Computed values

HSE06@PBE predicts that trigonal YGe2SbTe5 [#156] (P = 1 GPa) has a calculated Eg of 0.69 eV.

PBE gives cubic calcium dichloride [#225] a polycrystalline Poisson's ratio ν (Hill average) of 0.354, a longitudinal sound velocity vl (polycrystalline) of 4.825 km/s, a polycrystalline shear wave velocity of 2.291 km/s and a Debye temperature (elastic) of 260.3 K.

PBE gives rhombohedral CdRuPSb [#160] an E_form of 0.08 eV per atom.

PBEsol predicts that trigonal InAlN2 [#156] (+0.5% strain applied along the [0001] axis) (remark: doubtful) has a mean clamped-ion dielectric constant of 6.453.

HSE06 predicts that tetragonal KLaHf2O6 [#123] has a calculated minimum direct band gap of 5.215 eV.

PBE predicts that Co [Fm-3m] has a N(E) within ~0.2 eV of EF of 1.169 states/eV per atom, an average band velocity magnitude at EF of 3.744 10⁵ m/s, a spin polarization around the Fermi energy of -73.76 %, a Voigt–Reuss–Hill shear modulus of 100.7 GPa, a polycrystalline Young's modulus (Hill) of 261.1 GPa and a C11 of 293.4 GPa. When Co (Fm-3m) is measured, the Young's modulus is 199.7 GPa (β (fcc), 298 K) and the C11 is 225 GPa (298 K). When Co (hcp, P63/mmc) is measured, the shear modulus is 75.8 GPa.

r2SCAN predicts that monoclinic Mn4Co3O8 [#12] has a maximum site-projected spin moment of 4.450 Bohr magnetons.

MACE-MPA-0 (machine-learned potential) predicts that tetragonal Ga3AsSb2 [#119] (biaxial ε∥ = +4.5%, (001) plane) has a mean atomic volume of 28.8 Å^3/atom.

CHGNet 0.3.0 (machine-learned potential) gives tetragonal barium manganese arsenide [#139] (biaxial ε∥ = -1%, (001) plane) a mean atomic volume of 21.4 Å^3/atom.

PBEsol gives alpha-trisilicon tetranitride [#159] (biaxial ε∥ = -1.5%, (11-20) plane) an εzz (z normal to the (11-20) plane) of 1.063 %.

r2SCAN predicts that rocksalt magnesium monoxide has a mean atomic volume of 9.3 Å^3/atom. As measured, it has a volume of 9.34 Å³/atom (diffraction).

PBEsol predicts that PtPdGeSi [Pmn21] (+2% uniaxial strain along [001], other dimensions held) has a N(E) within ~0.2 eV of EF of 0.275 states/eV per atom, an E_strained − E_unstrained of 4.469 meV per atom and a stress along the uniaxial loading direction (positive for tension) of 4.549 GPa.